ordered ScCuGe0.5Si0.5Sb (space group P-4m2); r²SCAN+SOC; cell volume per atom 18.4 Å^3/atom
BaAg2GeS4 (space group I222); DFT-LDA; cell volume per atom 22.2 Å^3/atom [measured: BaAg2GeS4 (I-42m): volume 23.36 Å³/atom (diffraction)]
Mn6Si (space group R-3m); HSEsol (remark: doubtful: the run may have ended in a false, metastable or unconverged electronic or spin state); net spin moment 3.47 μB per atom
Mn5Au6 (space group Immm), P = 8 GPa; DFT (PBEsol); net spin moment 0.36 μB per atom
TaNb3C2N2 (space group P3m1); DFT (PBEsol); electronic density of states near the Fermi level (within about 0.2 eV) 0.497 states/eV per atom
Nb4Sr2Ba3O15 (space group P3m1); SevenNet-0+D3(BJ) (machine-learned potential); formation energy from the elements -2.94 eV/atom
W7Ta (space group I4/mmm); HSE06 hybrid DFT; wavenumber of the lowest-lying optical phonon at the Brillouin zone centre (negative if imaginary) 132.8 cm^-1
Ga5Sb3N7As (space group P3m1); r²SCAN+rVV10; calculated density 5.819 g/cm³; ⟨d_NN⟩ 2.013 Å; cell length a 3.242 Å; c-axis length 27.81 Å; ⟨d⟩ from the Sb site to its 4 NNs 2.430 Å
C2Cl16Si6 (space group P-1), P = 3 GPa; GAM (remark: doubtful); hole conductivity effective mass (directional harmonic mean) 2.821 m0
PbZrMg2O6 (space group R3), biaxially strained by +2% in the (0001) plane; DFT (PBEsol); conduction-band effective mass 0.49 m0
SnY2Te4 (space group Cm); DFT (PBEsol); calculated energy gap 0.47 eV
W2CrSe4Te2 (space group P3m1), +0.75% biaxial strain in the (0001) plane; evGW@r²SCAN; calculated energy gap 0.64 eV
AgNi2S4 (space group P2/m); r2SCAN meta-GGA; electronic density of states near the Fermi level (within about 0.4 eV) 0.340 states/eV per atom
ScYNa2Te4 (space group P2/m); PET-OMat-S (machine-learned potential); formation energy from the elements -1.26 eV/atom
Mo5Nb2 (space group I4/mmm); HSE06 hybrid DFT; electronic density of states near the Fermi level (within about 0.2 eV) 0.399 states/eV per atom
SnSrF6 (space group R-3m); r2SCAN meta-GGA (remark: doubtful: the cell is unstable against strain in DFT); incompressibility 65 GPa
MoNbTi2S8 (space group Pmm2), +1% [100] uniaxial strain; optB88-vdW; electronic density of states near the Fermi level (within about 0.4 eV) 0.507 states/eV per atom
C4H12Si (space group Pnma), P = 6 GPa; non-SCC DFTB+LJ (tight binding); conduction-band effective mass 5.29 m0
PbInTi4N2 (space group P-6m2), biaxially strained by -3.6% in the (0001) plane; r2SCAN meta-GGA; electronic density of states near the Fermi level (within about 0.2 eV) 0.523 states/eV per atom; strain-induced change in total energy 19.01 meV per atom; mean in-plane stress (negative in compression) -6.593 GPa
MnK2GeF6 (space group R-3), uud state; r²SCAN50 (remark: doubtful: the k-mesh, or the interpolation on it, may be too coarse); energy relative to the ferromagnetically initialized state -1.226 meV per Mn atom
InSb3Se2Te4 (space group Imm2); r2SCAN meta-GGA; electronic density of states near the Fermi level (within about 0.2 eV) 0.465 states/eV per atom
IrTi (space group Pm-3m), P = 12 GPa; SevenNet-0 (machine-learned potential); cell volume per atom 14.5 Å^3/atom [measured: IrTi (P4/mmm) at ambient pressure: volume 14.74 Å³/atom (diffraction)]
OsW3S4 (space group P-1); r2SCAN meta-GGA; calculated density 11.21 g/cm³; ⟨d_NN⟩ 2.363 Å; cell length a 6.356 Å; cell length b 6.409 Å; c-axis length 6.498 Å; ⟨d⟩ from the Os site to its 6 NNs 2.458 Å
TiHfFeLiO6 (space group R3); DFT (PBEsol); net spin moment 0.50 μB per atom